DFT results

Within r²SCAN shifted to the HSE06 gap, Sr5Zr3F22 in P21212 is found to have a long-wavelength limit of the optical refractive index n∞ of 1.54, an optical dielectric constant of 2.36, a n at 589 nm of 1.54, a long-wavelength refractive-index anisotropy of 0.030, a birefringence at 589 nm of 0.031 and an Abbe number of 91. MoFeNi2 in I4/mmm was studied in r2SCAN, where its bulk modulus equals 215 GPa. Within r2SCAN, CsTb(CO3)2 in C2/c (remark: 4f levels left out) is found to have an E above hull of 0.0 meV atom⁻¹ and a mass density of 4.78 g/cm3. K3NiF6 in I4/m was studied in r²SCAN+U shifted to the HSE06 gap, where its energy at which direct absorption first reaches 1 per micrometre equals 4.48 eV, its calculated excess of the optical onset over the energy gap equals 1.18 eV, its energy at which direct absorption first reaches 10 per micrometre equals 5.42 eV, its direct-transition absorption coefficient α(589 nm) equals 0.00 per μm and its ideal solar cell efficiency η (thickness L = 0.5 μm, direct absorption) equals 0.4 %. Within r²SCAN+rVV10 shifted to the HSE06 gap, MoSe2 in P-6m2 is found to have a long-wavelength limit of the optical refractive index n∞ of 3.40, an optical dielectric constant of 11.5, a n at 589 nm of 4.08, a long-wavelength refractive-index anisotropy of 0.824, a birefringence at 589 nm of 1.460 and an energy at which direct absorption first reaches 1 per micrometre of 1.90 eV. In the lab, MoSe2 (2H, P63/mmc) shows an electronic permittivity of 17.1 (in the basal plane, infrared reflectivity). In the lab, MoSe2 (P63/mmc) shows a refractive index of 4.22. In the lab, MoSe2 (layered, uniaxial, P63/mmc) shows a size of the birefringence of 1.44 (at 1550 nm, optically negative, spectroscopic ellipsometry). Ti6PdAs2 in P-62m was studied in r2SCAN, where its DOS at EF equals 0.81 per eV per atom. Within HSE06, CeCoSiN in P4/nmm is found to have a largest magnitude of the magnetisation integrated over one Ce-centred atomic sphere of 0.89 μB. Within r2SCAN, Sc2MgIn2 in P4/mbm is found to have a mean atomic volume of 23 Å³/atom. Within r2SCAN, Ba2Ag3AuZn4 in P-4m2 is found to have a Zn 3d orbital occupancy per atom of 10 and a Zn 3d-band center vs. EF (occupied states) of -7.51 eV. Within r²SCAN+rVV10, Na3Ce2ThTe6 in C2/m is found to have an E_f of -1.5 eV per atom. Within r²SCAN+rVV10, C12H12CoN4O4 in C2/c is found to have a C44 of 3.3 GPa, a C55 of 6.2 GPa, a C66 of 3.2 GPa, a C15 of 2.7 GPa, a C25 of 1.6 GPa and a C35 of 1.0 GPa. Within r²SCAN+rVV10, Cs2TcCl2F4 in C2/m is found to have a Cs 5p orbital occupancy per atom of 6.0, a Cs 5p-band center vs. VBM (occupied states) of -6.75 eV, a Tc 4d orbital occupancy per atom of 4.7, a Tc 4d-band center vs. VBM (occupied states) of -3.11 eV, a Cl 3p orbital occupancy per atom of 5.5 and a Cl 3p-band center vs. VBM (occupied states) of -2.23 eV. Sr2NiWO6 in C2/m was studied in r²SCAN+U, where its E_f equals -2.6 eV per atom. Within r2SCAN, MnRh6Ga in P4/mmm (remark: metallic, and in good metals electrons carry most of the heat) is found to have a B/G of 2.35, a longitudinal sound velocity of 5.69 km s⁻¹, a shear sound velocity of 2.96 km s⁻¹, a vm of 3.31 km s⁻¹, a characteristic Debye temperature Θ of 412 K and a minimal lattice thermal conductivity (k_min) of 1.1 W/(m·K). Within r2SCAN, ZnSe2O5 in C2/c is found to have a b-axis electron effective mass of 0.89 mₑ, a me* along [10−1] of 1.6 mₑ and an electron effective mass me* at 19° to [101] of 6.0 mₑ. Within r2SCAN, Mg4CuAu5 in P4/mmm is found to have a minimum Cu–Au interatomic distance of 2.71 angstrom and a minimum Mg–Au interatomic distance of 2.79 angstrom. ZrMn2Ga5 in I4/mmm was studied in r2SCAN, where its interband contribution to ε2 at 0.5 eV equals 47, its interband contribution to ε2 at 0.75 eV equals 36, its interband contribution to ε2 at 1 eV equals 34, its interband contribution to ε2 at 1.25 eV equals 30, its interband contribution to ε2 at 1.5 eV equals 29 and its interband contribution to ε2 at 2 eV equals 28. Within r²SCAN + SOC, CoS2 in Pnma is found to have a SOC-corrected r2SCAN band gap of 0.13 eV. Experimentally, CoS2 (Pa-3) has a band gap of 0 eV (a metal, no gap). Within r2SCAN, Na2OsF6 in P-31m is found to have a mean Bader charge on sodium atoms of 0.91 e, a mean Bader charge on osmium atoms of 2.37 e and a mean Bader charge on fluorine atoms of -0.70 e. Within r2SCAN, La2MgPt2 in P4/mbm is found to have a La 5d orbital occupancy per atom of 2.3, a La 5d-band center vs. EF (occupied states) of -2.60 eV, a La 4f orbital occupancy per atom of 0.2, a La 4f-band center vs. EF (occupied states) of -2.39 eV, a Pt 5d orbital occupancy per atom of 9.0 and a Pt 5d-band center vs. EF (occupied states) of -3.35 eV. Within r2SCAN, Na3AsS3 in P2_13 is found to have an E above hull of 0.0 meV atom⁻¹, an E_coh of 3.16 eV per atom and a mass density of 2.57 g/cm3. As measured, it has a density of 2.47 g/cm³. Within r2SCAN, VRh2Zn in P4/mmm is found to have a DOS at EF of 0.53 per eV per atom. AgTe5 in Cm was studied in r²SCAN+rVV10, where its mean Bader charge on silver atoms equals 0.15 e and its mean Bader charge on tellurium atoms equals -0.03 e. Within r²SCAN+rVV10, Na2LiIBr6 in P1 is found to have a mean atomic volume of 31 Å³/atom. Within r²SCAN+rVV10 shifted to the HSE06 gap, Cs3Bi3SnS8 in R-3m is found to have an index of refraction at 589 nm for light polarized perpendicular to the c-axis of 2.90 and an index of refraction along c at a wavelength of 589 nm of 2.59. VNi7Sb2As2 in I4/mmm was studied in r2SCAN, where its absolute value of eQV_zz/h at the antimony nucleus equals 61.4 MHz, its highest ν_NQR(Sb) equals 18.4 MHz, its EFG Vzz (As) equals -7.46 ×10²¹ V/m², its EFG asymmetry parameter η at the As site equals 0.00, its absolute value of eQV_zz/h at the arsenic nucleus equals 56.1 MHz and its highest ν_NQR(As) equals 28.0 MHz. Within r2SCAN, Ta4MoFe3 in Pmmm is found to have an abs(m_spin) on Fe (SOC) of 1.61 μB. KLiMnSe2 in I-4m2 was studied in r2SCAN, where its mean atomic volume equals 24 Å³/atom. Within r2SCAN, La7Rh17P12 in C2/m is found to have a calculated band gap of 0.0 eV. Hf2NiRh in P2_1/m was studied in r2SCAN, where its spectral reflectance R(λ) at 450 nm equals 48 %, its spectral reflectance R(λ) at 550 nm equals 54 %, its spectral reflectance R(λ) at 633 nm equals 57 % and its spectral reflectance R(λ) at 650 nm equals 58 %. Within r2SCAN, agricolaite (K4UO2(CO3)3) is found to have an E above hull of 0.0 meV atom⁻¹, an E_coh of 5.53 eV per atom, a mass density of 3.51 g/cm3 and a spin-orbit-corrected formation energy per atom of -2.220 eV per atom. In the lab, K4UO2(CO3)3 (C2/c) shows a density of 3.531 g/cm³ (agricolaite, calculated from X-ray cell, X-ray density). Within r²SCAN+U, EuIn4 in C2/m is found to have a mean Eu spin moment together with the spin it induces in its surroundings of 7.12 μB.